Simulation summary

Compound; Space group; System; Theory; Remark; Result; lab value
GaGePSr2; P21/m, #11; -; r²SCAN with spin–orbit coupling; The undoped crystal's own electrons and holes change the coefficient by 10 μV/K or more up to 10¹⁸ per cm³ at 300 K, up to 10¹⁹ at 600 K and up to 10²⁰ at 900 K, and the second set's often at heavier doping and lower temperature too. Those values hang on the gap, and on giving electrons and holes the same relaxation time. r2SCAN usually makes a gap too narrow. HSE06 gives these bands a gap of 0.39 eV; "intrinsic conductivity per unit relaxation time (σ/τ) along the best-conducting principal axis at room temperature 0.51 ×10¹⁸ per Ω m s; intrinsic conductivity per unit relaxation time (σ/τ) along the best-conducting principal axis at T = 600 K 4.9 ×10¹⁸ per Ω m s; intrinsic conductivity per unit relaxation time (σ/τ) along the best-conducting principal axis at T = 900 K 13 ×10¹⁸ per Ω m s; undoped electrical conductivity over relaxation time along the second principal axis at room temperature 0.11 ×10¹⁸ per Ω m s; undoped electrical conductivity over relaxation time along the second principal axis at 600 K 0.98 ×10¹⁸ per Ω m s; undoped electrical conductivity over relaxation time along the second principal axis at 900 K 2.3 ×10¹⁸ per Ω m s"; -
Cu2InAlSe4; I-42m; -; DFT-r2SCAN; -; isotropic average of the electronic dielectric tensor 8.74; -
MnPtSe4; C2/m; at 300 K; r²SCAN+rVV10; -; "lattice thermal conductivity along the a axis within a single 100 nm grain 3.1 W/m-K; lattice thermal conductivity along the b axis within a single 100 nm grain 15 W/m-K; intragrain lattice thermal conductivity along c for a grain size of 100 nm 8.9 W/m-K"; -
Cu2S3Si; Imm2, #44; -; DFT-r2SCAN; signs depend on the cell's orientation; "piezoelectric matrix element d15 (strain-charge form) 3.8 pC/N; piezoelectric matrix element d24 (strain-charge form) 1.6 pC/N; piezoelectric matrix element d31 (strain-charge form) 2.6 pC/N; piezoelectric matrix element d32 (strain-charge form) 0.7 pC/N; piezoelectric matrix element d33 (strain-charge form) -1.6 pC/N"; -
CoTaTe2; P3m1; at 600 K; r²SCAN+rVV10; -; "cubic force at classical thermal amplitudes (% of harmonic) 22; percent of heat-carrying phonon scattering due to four-phonon processes 6; coherences' conductivity κC as a percentage of total lattice thermal conductivity 1"; -
YNiO3; Pnma; -; r²SCAN+U; "In frozen waves, with the same functional and other k-points, the mode nearest to the one at 270i cm⁻¹ lies at 232i, so that frequency is doubtful; In frozen waves, with the same functional and other k-points, the mode nearest to the one at 244 cm⁻¹ lies at 233, so that frequency is doubtful"; "percent a-axis strain at 1% volumetric strain 0.41; relative change in lattice constant b (%) for a volume expansion of 1% 0.28; relative change in cell parameter c (%) for a relative volume change of 1% 0.32"; -
CoP3Si3; P21, #4; n-type carriers; HSE06 with spin–orbit coupling; -; "Seebeck coefficient at 900 K and a carrier concentration of 1e+18 cm⁻³ -744 uV/K; Seebeck coefficient at 900 K and a carrier concentration of 1e+19 cm⁻³ -545 uV/K; Seebeck coefficient at 900 K and a carrier concentration of 1e+20 cm⁻³ -348 uV/K; Seebeck coefficient at 900 K and a carrier concentration of 1e+21 cm⁻³ -160 uV/K"; -
NbSbSi; P4/nmm, #129; -; HSE06 with spin–orbit coupling; -; "intrinsic electrical conductivity in the a direction divided by the relaxation time at room temperature 110 ×10¹⁸ per Ω m s; intrinsic electrical conductivity in the a direction divided by the relaxation time at 600 K 110 ×10¹⁸ per Ω m s; intrinsic electrical conductivity in the a direction divided by the relaxation time at 900 K 120 ×10¹⁸ per Ω m s; intrinsic c-axis conductivity normalised by the relaxation time τ at room temperature 92 ×10¹⁸ per Ω m s; intrinsic c-axis conductivity normalised by the relaxation time τ at 600 K 93 ×10¹⁸ per Ω m s; intrinsic c-axis conductivity normalised by the relaxation time τ at 900 K 94 ×10¹⁸ per Ω m s"; -
BaGe4N7Y; P63mc, #186; valence-band holes; r²SCAN with spin–orbit coupling; -; "Seebeck coefficient at room temperature and a carrier concentration of 1e+18 cm⁻³ 716 uV/K; Seebeck coefficient at room temperature and a carrier concentration of 1e+19 cm⁻³ 518 uV/K; Seebeck coefficient at room temperature and a carrier concentration of 1e+20 cm⁻³ 320 uV/K; Seebeck coefficient at room temperature and a carrier concentration of 1e+21 cm⁻³ 123 uV/K"; -
C6H6CuN2O4; C2/c, #15; -; r²SCAN+rVV10; without LO-TO splitting; highest-frequency Γ mode without LO–TO splitting 3226 cm-1; -
O14Rb3V5; P31m, #157; -; DFT-r2SCAN; signs depend on the cell's orientation; "electronic contribution to the Pockels coefficient r51 3.52 pm/V; electronic contribution to the Pockels coefficient r13 2.08 pm/V; electronic contribution to the Pockels coefficient r11 -0.94 pm/V; electronic contribution to the Pockels coefficient r33 -0.39 pm/V"; -
3R-molybdenum diselenide; R3m, #160; Mo 3d photoelectron line, reference: molybdenum, in space group 229; DFT-r2SCAN; -; "binding energy with respect to the top of the valence band 228.23 eV; core-level shift (CLS) 0.33 eV; core-level shift excluding final-state screening 0.23 eV; screening correction to the initial-state core-level shift 0.10 eV"; -
CuN6O12PbTl2; Fmmm, #69; -; DFT-r2SCAN; -; "root-mean-square displacement of Tl along one axis at 298 K 0.206 Å; root-mean-square displacement of Pb along one axis at 298 K 0.115 Å; root-mean-square displacement of Cu along one axis at 298 K 0.116 Å; root-mean-square displacement of N along one axis at 298 K 0.132 Å; root-mean-square displacement of O along one axis at 298 K 0.162 Å"; -
palladium thiophosphate; P-3m1, #164; -; DFT-r2SCAN; -; "Frohlich mass (hole) 1.7 m₀; electron Fröhlich mass 1.2 m₀"; -
Zn4B6O12Se; I-43m; -; DFT-r2SCAN; -; low-frequency dielectric constant 7.7; -
AlBa2ScSe5; Cmc21, #36; calculated at 300 K; r²SCAN+rVV10; -; "κ_lat (a axis) 3.5 W/m-K; lattice thermal conductivity along the b axis 1.0 W/m-K; κL along c 1.4 W/m-K"; -
aluminum sulfide; R-3c, #167; valence-band holes; r²SCAN with spin–orbit coupling; -; "Seebeck coefficient at room temperature and a carrier concentration of 1e+18 cm⁻³ 619 uV/K; Seebeck coefficient at room temperature and a carrier concentration of 1e+19 cm⁻³ 421 uV/K; Seebeck coefficient at room temperature and a carrier concentration of 1e+20 cm⁻³ 228 uV/K; Seebeck coefficient at room temperature and a carrier concentration of 1e+21 cm⁻³ 76 uV/K"; -
wurtz-stannite CdGeLi2O4; -; calculated at 600 K; DFT-r2SCAN; -; "phonon thermal conductivity (κph) 3.3 W/m-K; isotope-pure lattice thermal conductivity (LTC) 3.3 W/m-K; lattice thermal conductivity at a grain size of 100 nm 2.5 W/m-K; lattice thermal diffusivity 0.99 mm²/s; constant-volume volumetric heat capacity ρc_v 3.27 MJ/(m³ K); mode-heat-capacity-weighted average anharmonic linewidth as a percentage of frequency 4.5"; -
Ag2O6TeZn2; C2/m, #12; n-type carriers; r²SCAN with spin–orbit coupling; -; "Seebeck coefficient at 900 K and a carrier concentration of 1e+18 cm⁻³ -528 uV/K; Seebeck coefficient at 900 K and a carrier concentration of 1e+19 cm⁻³ -340 uV/K; Seebeck coefficient at 900 K and a carrier concentration of 1e+20 cm⁻³ -157 uV/K"; -
GaO8RuSr4; Cmmm, #65; calculated at 300 K; DFT-r2SCAN; -; "frequency ω at which the normalized cumulative κL reaches 50% 70 cm-1; frequency ω at which the normalized cumulative κL reaches 90% 239 cm-1"; -
Li6Si2O7; P-421m; -; DFT-r2SCAN; -; "wavenumber of the most intense infrared band 330 cm-1; highest infrared intensity among the vibrational modes 1077 km/mol; combined IR intensity of all vibrational modes 8390 km/mol; highest polar longitudinal optical phonon frequency 1073 cm-1"; -
Ba2ZrTiN4; P4mm; at 300 K; DFT-r2SCAN; -; "phonon thermal conductivity (κph) 6.0 W/m-K; isotope-pure lattice thermal conductivity (LTC) 6.1 W/m-K; lattice thermal conductivity at a grain size of 100 nm 4.0 W/m-K; lattice thermal diffusivity 3.1 mm²/s; constant-volume volumetric heat capacity ρc_v 1.96 MJ/(m³ K); mode-heat-capacity-weighted average anharmonic linewidth as a percentage of frequency 1.9"; -
GaMg2N4Sb; Pmn21, #31; -; DFT-r2SCAN; -; "largest electro-optic tensor element rij 1.57 pm/V; largest product of the cubed refractive index and the Pockels coefficient 19.0 pm/V; highest n³r normalized by the relative permittivity in the field direction 1.93 pm/V"; -
vanadium dioxide; P-1, #2; -; r²SCAN+U and HSE06; -; "high-frequency relative permittivity 5.00; vibrational part of the static dielectric constant 6.33; optical index n 2.24; optical anisotropy Δn 0.297; sub-bandgap reflectance 0.146; αe 4.81 Å³ per formula unit"; VO2 (P21/c): electronic permittivity 12 (295 K, infrared micro-transmission), refractive index 2.76 (at 3400 nm)
Be3O4Sr; P-62c, #190; calculated at 300 K; DFT-r2SCAN; -; "κ_lat (a axis) 9.5 W/m-K; lattice thermal conductivity along the b axis 9.5 W/m-K; κL along c 9.0 W/m-K"; -
sodium tetrathiostannate; P-421c, #114; -; DFT-r2SCAN; -; "no 1.961; n (E ∥ c) 1.934"; -
CrS3V; P21/m, #11; -; DFT-r2SCAN; -; theoretical VBM–CBM gap 0.43 eV; -
HfO6Si2; C2/c, #15; calculated at 300 K; DFT-r2SCAN; -; "cubic force at classical thermal amplitudes (% of harmonic) 12; percent of heat-carrying phonon scattering due to four-phonon processes 13; coherences' conductivity κC as a percentage of total lattice thermal conductivity 3"; -
As2Fe3Ti2; R3m, #160; -; DFT-r2SCAN; -; low-frequency dielectric constant 55.7; -
C3CoN3Sr3; P63/m, #176; -; DFT-r2SCAN; -; average LO phonon energy 41 meV; -
SeTe4Zn5; P3m1, #156; -; r²SCAN+rVV10 and r²SCAN; -; "max. thickness-shear k² 0.2 %; highest e31,f under substrate clamping 0.09 C/m2; maximum piezoelectric energy-harvesting figure of merit (FOM) 0.1 GPa"; -
vanadyl molybdate; Cm, #8; -; r²SCAN+U and HSE06; -; "high-frequency relative permittivity 5.23; vibrational part of the static dielectric constant 21.3; optical index n 2.29; optical anisotropy Δn 0.363; sub-bandgap reflectance 0.153; αe 11.9 Å³ per formula unit"; -